Simulation summary

## BiInSb2Te6 (Cm), sheet, 2 layers
r2SCAN+rVV10 results
remark: doubtful
calculated smallest direct gap: 0.556 eV

## pyrite FeS2 (Pa-3)
LDA results
calculated smallest direct gap: 0.294 eV

## CdI2-type hafnium(IV) selenide, freestanding sheet, 3-layer
HSE06@PBE results
calculated smallest direct gap: 2.341 eV
measured: bulk HfSe2 (1T, P-3m1): smallest direct gap 2.02 eV (reflectivity)

## hexagonal indium(II) sulfide (InS) (P6_3/mmc, hexagonal), freestanding sheet, 2-layer
r2SCAN+D3(BJ) results
calculated smallest direct gap: 1.887 eV
measured: bulk InS (orthorhombic, Pnnm): smallest direct gap 2.58 eV (single crystal, 10 K, optical absorption)